Calculated properties

Q: What does WC give for Cu<sub>3</sub>Co<sub>2</sub>Ni [P4/mmm]?
A: The calculated band gap is 0.0 eV.

Q: What does HSE06@PBE give for Hf<sub>2</sub>S<sub>3</sub>Se [P3m1]?
A: The calculated band gap is 1.3 eV.

Task: estimate the HSE result for BiFe<sub>2</sub>AlO<sub>6</sub> [R3] ((0001) biaxial strain, ε = -4.5%).
Answer: calculated band gap 2.4 eV

Q: What does PBEsol+D3(BJ) give for H<sub>2</sub>SO<sub>3</sub> [P1] (at the lattice parameters of H<sub>2</sub>SeO<sub>3</sub>)?
A: The calculated band gap is 5.2 eV.

Q: What does HSE06@PBE give for tungsten(VI) oxide [Pm-3m] ((001) biaxial strain, ε = +1%)?
A: The calculated band gap is 2.1 eV.
In the lab, unstrained WO3 (phase not stated) shows a band gap of 2.6 eV (direct).

Q: What does DFT-LDA give for MgYAuSn [F-43m]?
A: The calculated band gap is 0.0 eV.

Task: estimate the PBE+D4 result for β′-AuZn.
Answer: calculated band gap 0.0 eV
When AuZn (Pm-3m) is measured, the band gap is 0 eV (CsCl type, a metal, no gap).

Task: estimate the r²SCAN result for InAl2As3 [C222] (-0.8% uniaxial strain along [010]).
Answer: calculated band gap 1.7 eV

Q: What does r²SCAN+rVV10 give for indium monosulfide [P-6m2] ((0001) biaxial strain, ε = -1.5%)?
A: The calculated band gap is 1.4 eV.
Experimentally, unstrained InS (orthorhombic, Pnnm) has a band gap of 2.11 eV (single crystal, 10 K, optical absorption).

Task: estimate the LAK result for RuTaO<sub>4</sub> [P2<sub>1</sub>/c].
Answer: calculated band gap 0.0 eV

Q: What does GGA-PBEsol give for CoAgAl [F-43m] (remark: not the ground state)?
A: The calculated band gap is 0.0 eV.

Q: What does r²SCAN give for TaMoCuAl<sub>5</sub> [P4/mmm] ((001) biaxial strain, ε = -3%)?
A: The calculated band gap is 0.0 eV.